DFT results

| Compound | Space group | Case | experimental value | Theory | Remark | Result |
|---|---|---|---|---|---|---|
| Cl6CsKTe | F-43m, no. 216 | biaxially strained by +4.5% in the (111) plane | - | PET-MAD-S 1.6 (machine-learned potential) | - | E(ε) − E(0) 7.947 meV/atom; mean in-plane stress (negative in compression) 0.790 GPa |
| Sr2NbTiO6 (strontium niobium titanium oxide) | P4/mmm, no. 123 | - | - | PBEsol | - | lattice parameter a 3.959 Å; lattice parameter c 7.919 Å; ρ 5.512 g/cc; nearest-neighbor distance averaged over all atoms 2.121 Å; shortest O–neighbor distance in the first coordination shell 1.964 Å; first-shell O bond distance (max.) 1.996 Å |
| Mg4CdCoO6 | P-3m1 | - | - | PBEsol | - | computed band gap 0.00 eV |
| Ge3C | P63mc | - | - | PET-OMat-S (machine-learned potential) | - | bulk modulus K 81 GPa |
| LiCrO2 (lithium chromium oxide) | C2/m, no. 12 | - | - | PBEsol | - | ρ 4.457 g/cc; nearest-neighbor distance averaged over all atoms 2.001 Å; lattice parameter a 4.851 Å; b lattice parameter 2.905 Å; lattice parameter c 5.077 Å; β (conventional cell) 108.7 ° |
| KLaZr2O6 (potassium lanthanum zirconium oxide) | P4/mmm, no. 123 | - | - | r2SCAN | - | lowest ω_opt(Γ) (< 0 if imaginary) -71.38 1/cm |
| Zr3TiO8 | P-43m | - | - | PBEsol | - | lowest ω_opt(Γ) (< 0 if imaginary) 143.0 1/cm; average electronic part of the relative permittivity 5.862 |
| Nb2WMoSe8 (niobium tungsten molybdenum selenide) | Pmm2, no. 25 | under biaxial strain of +1% in the (010) plane, other dimensions fixed | - | r2SCAN+D3(BJ) | - | nearest-neighbor distance averaged over all atoms 2.551 Å; shortest Se–neighbor distance in the first coordination shell 2.531 Å; first-shell Se bond distance (max.) 2.614 Å |
| wurtzite ZnS | P63mc | - | shear modulus 33.3 GPa (single crystal), Young's modulus 87.3 GPa (single crystal), C11 131.2 GPa, C12 66.3 GPa, C13 46 GPa (single crystal, ultrasonic), C33 140 GPa (single crystal, ultrasonic) | Stillinger-Weber (force field) | - | G_VRH 22.24 GPa; Young's modulus E in the Hill approximation 61.03 GPa; elastic stiffness coefficient c11 111.2 GPa; elastic stiffness coefficient c12 64.91 GPa; elastic stiffness coefficient c13 63.11 GPa; elastic stiffness coefficient c33 111.3 GPa |
| rocksalt PbSe | - | uniaxial strain ∥ [110]: +2% | unstrained PbSe (halite, Fm-3m): band gap 0.26 eV (298 K) | LDA | doubtful: the gap is so narrow that the bands may be crossed or inverted | computed band gap 0.14 eV |
| C11b NbSi2 | I4/mmm, no. 139 | under biaxial strain of +1% in the (001) plane, other dimensions fixed | - | PBE | - | lowest ω_opt(Γ) (< 0 if imaginary) 254.0 1/cm |
| CN3NbW3 | P3m1, no. 156 | - | - | PET-OMat-S (machine-learned potential) | - | atomic volume 10.6 Å^3/atom |
| SrCa2F6 (strontium calcium fluoride) | I4/mmm, no. 139 | biaxially strained by +2% in the (001) plane | - | PBE | - | atomic volume 15.3 Å^3/atom |
| Ca2BiTaO6 (calcium bismuth tantalum oxide) | I4/m, no. 87 | - | - | MACE-MPA-0 (machine-learned potential) | - | formation enthalpy -2.60 eV atom⁻¹ |
| Ni4InSi (nickel indium silicide) | P-6m2, no. 187 | - | - | PBE | - | lattice parameter a 4.119 Å; lattice parameter c 5.124 Å; ρ 8.329 g/cc; nearest-neighbor distance averaged over all atoms 2.397 Å |
| ordered AlSb0.75P0.25 | P-43m, no. 215 | at the lattice parameters of Ga4Sb3P | - | r2SCAN | - | bulk modulus K 67 GPa |
| Li2AgBr3 (lithium silver bromide) | C2/m, no. 12 | - | - | SevenNet-0+D3(BJ) (machine-learned potential) | - | lowest ω_opt(Γ) (< 0 if imaginary) 41.89 1/cm |
| Sc2GaN3 (scandium gallium nitride) | P-3m1, no. 164 | - | - | SevenNet-l3i5 (machine-learned potential) | - | bulk modulus K 191 GPa |
| W2MoO9 (tungsten molybdenum oxide) | Cmmm, no. 65 | - | - | MACE-MPA-0 (machine-learned potential) | - | atomic volume 15.6 Å^3/atom |
| ordered Sc0.5Al0.5N | P3m1, no. 156 | - | - | PBE | - | lattice parameter a 3.340 Å; lattice parameter c 5.210 Å; ρ 3.298 g/cc; nearest-neighbor distance averaged over all atoms 1.953 Å |
| paraelectric hexagonal GaO3Y | - | - | - | PBEsol | - | lowest ω_opt(Γ) (< 0 if imaginary) 90.06 1/cm |
| Ti2PbSnO6 (titanium lead tin oxide) | R-3, no. 148 | - | - | PBEsol | doubtful | hole effective mass (harmonic mean over directions) 1.880 m_e |
| ordered Sn0.5Ge0.5 | R-3m, no. 166 | - | - | AM05+SOC | doubtful: it includes the strain energy of another functional's geometry | formation enthalpy 0.11 eV atom⁻¹ |
| TiGeO4 | Cmmm | on the lattice of SnGeO4 | - | PBE | - | computed lowest direct band-gap energy E_dir 0.811 eV |